Simulation summary

| formula | space group | case | functional | computed energy gap [eV] | measured |
|---|---|---|---|---|---|
| ZrNiSi2(1 0 0) surface | Cmcm, #63 | 9.2 Å film | HSE06 | 0.00 | - |
| CsSrSbBr6 | P312, #149 | - | HSE06 | 3.92 | - |
| K2AgAuS2 | Amm2, #38 | - | vdW-DF3-opt1 | 0.76 | - |
| MgB2C2(0 0 1) surface | Pnnm, #58 | 8.3 Å film | r2SCAN | 1.71 | - |
| LaSb2O4Cl | P4/mmm, #123 | - | HSE06 | 1.44 | - |
| SnHgSe2 | R3m | - | HSE06 | 0.63 | - |
| Ti3Se4(0 1 0) surface | C2/m, #12 | 8.7 Å film | HSE06 | 0.00 | bulk Ti3Se4 (C2/m): band gap 0 eV (metallic, no gap) |
| CsAcTe2 | Cmcm | - | PBEsol | 1.78 | - |
| Sc2SnN | R-3m | (11-20) surface, 6.5 Å film | PBEsol | 0.00 | - |
| Zr3Sn(0 0 1) surface | Cmcm, #63 | 7.7 Å film | HSE06 | 0.00 | bulk Zr3Sn (A15, Pm-3n): band gap 0 eV (a metal, no gap) |
| SrScCuSeTe2(1 1 0) surface | Cmcm, #63 | 4.0 Å film | r2SCAN | 1.03 | - |
| LaCoPdSb2 | P4/nmm, #129 | - | PBEsol | 0.00 | - |
| Ti5Si | Cmmm | (100) surface, 3.9 Å film | HSE06 | 0.00 | - |
| Ti3TaW4 | Cmm2, #35 | - | HISS | 0.00 | - |
| ZrInSb2 | Amm2 | (010) surface, 5.9 Å film | AM05 | 0.00 | - |
| In2AlNAs2 | P3m1 | (11-20) surface, 5.9 Å film | HSEsol | 1.06 | - |
| BaSn2Te3(0 1 0) surface | P-1, #2 | 20.9 Å film | HSE12s | 0.84 | - |
| ZrPt2Se4Te2 | Cm, #8 | isolated sheet, 2 layers | rVV10 | 0.00 | - |
| YMnC2 | P6_3/mmc, #194 | - | HISS | 0.00 | - |
| CaBi(1 1 0) surface | P4/mmm, #123 | 5.2 Å film | HSE06 | 0.00 | - |
| PbBi2O6 | P-31m, #162 | - | AM05 | 0.49 | optical gap 1.92 eV (PbSb2O6 type, diffuse reflectance) |
| SrLa4Ag5 | - | film, in (110) orientation,, about 8 Å thick, with Zn for the outermost Ag | PBEsol | 0.00 | - |
| TaN(1 1 0) surface | I4_1md, #109 | 13.3 Å film | HSE06 | 0.80 | bulk TaN (ε, hexagonal, P-62m): band gap 0 eV (a metal, no gap) |
| TiNiCuAl(1 1 0) surface | F-43m, #216 | 6.2 Å film | r2SCAN | 0.00 | - |